Calculated properties

With r2SCAN+rVV10, we obtain for rhombohedral B<sub>2</sub>InN<sub>3</sub> (space group R32, rhombohedral) a DOS within ~0.4 eV of E<sub>F</sub> of 0.255 states/eV per atom. Calculations on monoclinic MgO<sub>4</sub>Zn<sub>3</sub> (space group Cm, monoclinic) (under biaxial strain of +4.5% in the (001) plane, other dimensions fixed) with PBE0@PBE yield a computed minimum vertical band gap of 3.352 eV. As measured, MgO4Zn3 (alloy, P63mc) has a band gap of 3.83 eV (film, optical absorption). With DFT (r2SCAN), we obtain for In2GaAlO6 (space group R3) (remark: doubtful) a hole effective mass m<sub>h</sub>* harmonically averaged over directions of 1.862 mₑ. With PET-MAD-S 1.6 (machine-learned potential), we obtain for FeB-type TiSi (space group Pnma) a volume of 14.8 Å^3/atom. With r2SCAN+D3(BJ), we obtain for monoclinic As<sub>2</sub>STe<sub>2</sub> (space group Cm, monoclinic) an average distance from the As site to its first coordination shell of 2.698 Å. Calculations on HgF2 (space group Fm-3m) with DFT (r2SCAN) yield a computed band gap of 1.50 eV. With MACE-MPA-0 (machine-learned potential), we obtain for InBAsSb (space group Pmm2) a formation energy per atom of 0.20 eV/atom. With DFT (PBEsol), we obtain for trigonal C<sub>2</sub>SiZr (space group P3m1, trigonal) (at the lattice parameters of TiSiC<sub>2</sub>) an average nearest-neighbour interatomic distance of 1.908 Å and an average distance from the Zr site to its 4 nearest neighbors of 2.051 Å.